1. Cs2Ni3RhAs4 [P-4m2]: PBE formation enthalpy -0.4 eV per atom
2. Cs2InAlO4 [I-4]: r2SCAN formation enthalpy -2.2 eV per atom
3. TlHfTe2 [P3m1]: r2SCAN formation enthalpy -0.7 eV per atom
4. BaAg2S2 [P-3m1]: r2SCAN+rVV10 formation enthalpy -1.1 eV per atom
5. C15 ThRu2: PBE formation enthalpy -0.3 eV per atom; vs measured: formation enthalpy = -86.5 kJ/mol (give or take 0.017, by direct synthesis calorimetry)
6. Tl3BS3 [R3m]: r2SCAN+rVV10 formation enthalpy -0.5 eV per atom
7. BiPtI [P-3m1]: r2SCAN+rVV10 formation enthalpy -0.2 eV per atom
8. tetragonal BaZn2As2: r2SCAN+rVV10 formation enthalpy -0.8 eV per atom
9. rock salt YN [Fm-3m]: PBE formation enthalpy -1.7 eV per atom; vs measured: formation enthalpy = -71.5 kcal/mol (fcc, 298 K)
10. V2WO8 [Cm]: r2SCAN formation enthalpy -2.4 eV per atom
11. Na2TaIrSb2 [P-4m2]: r2SCAN+rVV10 formation enthalpy -0.3 eV per atom
12. ScZnPO [R-3m]: r2SCAN formation enthalpy -1.9 eV per atom
13. LiMgRuGe [F-43m]: r2SCAN formation enthalpy -0.2 eV per atom
14. fcc PdH: r2SCAN formation enthalpy -0.1 eV per atom
15. NiIn2 [P4/mmm]: r2SCAN formation enthalpy -0.1 eV per atom
16. double perovskite Ca2LuNbO6: r2SCAN formation enthalpy -3.4 eV per atom
17. delafossite CuTaN2 [R-3m]: r2SCAN+rVV10 formation enthalpy -0.7 eV per atom
18. V3Cu11Sb2 [P4mm]: LDA formation enthalpy 0.0 eV per atom
19. K3Cu3Se2S [Pmmn]: r2SCAN+rVV10 formation enthalpy -0.8 eV per atom
20. NdAuO2 [P63/mmc]: r2SCAN formation enthalpy -2.3 eV per atom
21. Hf6CBr12 [R-3]: r2SCAN+rVV10 formation enthalpy -1.4 eV per atom
22. EuPb2Sb2 [P-3m1]: r2SCAN+rVV10 formation enthalpy -0.5 eV per atom
23. Cs2HgI4 [P21/m]: r2SCAN+rVV10 formation enthalpy -1.2 eV per atom
24. PbThTe3 [Pnma]: r2SCAN+rVV10 formation enthalpy -1.0 eV per atom
25. GeCl4 [P21/c]: vdW-DF-cx formation enthalpy -1.1 eV per atom
26. ZrZn2Al [P4/mmm]: r2SCAN formation enthalpy -0.4 eV per atom
27. Na4SiO4 [I41/a]: r2SCAN formation enthalpy -2.1 eV per atom; vs measured: Na4SiO4 (P-1): formation enthalpy = -2100 kJ/mol, or -2.42 eV/atom (298 K, Kubaschewski's thermochemical tables)
28. rhombohedral GdOF: r2SCAN formation enthalpy -4.1 eV per atom; vs measured: formation enthalpy = -1201 kJ/mol (powder, 298 K, oxide melt drop solution calorimetry)
29. Sr3Sb2O3 [P63]: r2SCAN formation enthalpy -2.1 eV per atom
30. ZrGe2 [Cmcm]: r2SCAN formation enthalpy -0.6 eV per atom
31. AcPtSi [P4/nmm]: r2SCAN+rVV10 formation enthalpy -0.9 eV per atom
32. Hf2P3Se [P4/nmm]: r2SCAN+rVV10 formation enthalpy -1.1 eV per atom